Formula; Space group; Case; Functional; Remark; Result; experiment
Mn2V3AlS8; R-3m; on the lattice of Mn2Cr3AlS8; HSE06 hybrid DFT; -; net magnetization 0.29 Bohr magnetons per atom; -
Ta3WAl12; Immm; +3% biaxial strain in the (001) plane; EAM (force field); -; average volume per atom 17.5 Å³/atom; -
W3MoMn8; P3m1; -; OFR2; -; formation energy -0.07 eV per atom; -
Na₂SeCl₂Br₄; I4/m; -; DFT (PBEsol); -; formation energy -0.95 eV per atom; -
Nb4W2Mo3; P-3m1; +0.5% biaxial strain in the (0001) plane; PET-OMat-S (machine-learned potential); -; average volume per atom 17.0 Å³/atom; -
Zn₃Cu₂CaO₆; P31m; -; DFT (PBEsol); -; "shear sound speed (polycrystalline) 2.007 km/s; θD^el 293.8 K"; -
InRbTe; Cmcm; -; r2SCAN meta-GGA; -; density of states within about 0.2 eV of the Fermi energy 0.062 states/eV per atom; -
uranium nitride chloride; P4/nmm; -; HSE06+D3(BJ); -; average volume per atom 17.3 Å³/atom; volume = 17.97 Å³/atom (diffraction)
ZnNi₂IrSc₄; R3̄m; -1.5% uniaxial strain parallel to [11̄00]; r2SCAN meta-GGA; -; average volume per atom 16.6 Å³/atom; -
Cu₂CeCd; P6₃/mmc; -; MS1; doubtful; spin polarization near the Fermi level 41.35 %; -
C12H10P2Te2; P1; -; rVV10; doubtful: it relaxed to a cell whose proportions differ from the given one's by over 8%; average volume per atom 13.1 Å³/atom; -
Cu₂BaO₂; I4₁/amd; -; evGW0@r²SCAN; -; calculated bandgap 2.16 eV; -
TmKO₂; R3̄m; -; OFR2; -; formation energy -2.63 eV per atom; -
Cu₄AgPt₂Ru; R3̄m; -; SevenNet-0 (machine-learned potential); -; average volume per atom 13.7 Å³/atom; -
Ruddlesden–Popper bilayer strontium ruthenate; I4/mmm; (110) in-plane biaxial strain of +2%, no out-of-plane cell relaxation; PBEsol+DMFT; -; calculated bandgap 0.00 eV; -
CH₃Cl₃Sn; Pnma; at 2 GPa; DFT-LDA; -; calculated bandgap 3.41 eV; -
ZnMg₅Se₃Te₃; P3m1; under biaxial strain of -0.75% in the (112̄0) plane; HSE06 hybrid DFT; -; "calculated minimum direct band gap 2.532 eV; hole conductivity effective mass (directional harmonic mean) 0.407 m0; strain-induced change in total energy 0.728 meV/atom; average in-plane normal stress (+ tensile, − compressive) -0.509 GPa"; -
Ni₆Ru₂Si₃Ge; Pm; under biaxial strain of -1% in the (100) plane; PET-MAD-S 1.6 (machine-learned potential); -; average volume per atom 11.6 Å³/atom; -
Ti5Fe3; Cmmm; -; MACE-MPA-0 (machine-learned potential); -; B0 159 GPa; -
PdCoAs; P4/nmm; -; PBEsol+DMFT; -; "highest long-lived on-site d-electron moment in the paramagnetic (PM) phase 0.056 μ_B; largest instantaneous d-shell magnetic moment 1.389 μ_B; m*/m_band 1.196"; -
Y3Au4As4; Immm; -; r2SCAN meta-GGA; -; "calculated density 9.449 g cm⁻³; mean nearest-neighbour distance 2.683 Å; lattice parameter a 3.867 Å; unit-cell edge length b 3.995 Å; c-axis lattice parameter 30.81 Å; average Au-site bond length (first coordination sphere) 2.692 Å"; -
PbZnP₂; Aem2; -; PET-OMat-S (machine-learned potential); -; average volume per atom 24.6 Å³/atom; -
BeCd₆Te₇; R3m; -; MACE-MPA-0 (machine-learned potential); -; "second-order elastic constant C44 10.54 GPa; VRH Poisson's ratio 0.350; longitudinal sound velocity vl (polycrystalline) 3.108 km/s; shear sound speed (polycrystalline) 1.493 km/s; θD^el 153.3 K"; -
Sn₃Sb₂Se₆; P3̄1m; +2.25% [112̄0]/[0001] shear strain; r2SCAN meta-GGA; -; "density of states within about 0.4 eV of the Fermi energy 0.138 states/eV per atom; strain-induced change in total energy 1.162 meV/atom; shearing stress (τ) 0.582 GPa"; -
Cd₄SSe₂Te; P2/m; -; PET-OMAD-S (machine-learned potential); -; B0 62 GPa; -
GaZnAu₆; Cmmm; -; DFT-LDA; -; density of states within about 0.4 eV of the Fermi energy 0.279 states/eV per atom; -
Ru₃Cr; Pm3̄m; +2.4% uniaxial strain parallel to [001]; LAK; -; average volume per atom 13.7 Å³/atom; -
Sn₃In₃Cu₄Sb₂; R3m; -; DFT-LDA; doubtful: it includes the strain energy of another functional's geometry; formation energy 0.03 eV per atom; -
Fe2Ru5Si; Pbam; -; MACE-MPA-0 (machine-learned potential); not the ground state; average volume per atom 13.1 Å³/atom; -
MnFe3Pd3Ni; Pmm2; at 8 GPa; DFT (PBEsol); -; "density of states within about 0.2 eV of the Fermi energy 0.727 states/eV per atom; spin polarization near the Fermi level -44.37 %; maximum spin magnetic moment on a single atom 3.300 μ_B"; -
PbLa₂I₂; R3̄m; under biaxial strain of -1% in the (001) plane; HSE06+D3; -; calculated bandgap 0.56 eV; -
Hf₅InN₄; C2/m; -; PET-OMat-S (machine-learned potential); -; wavenumber of the lowest-lying optical phonon at the Brillouin zone centre (negative if imaginary) 88.37 1/cm; -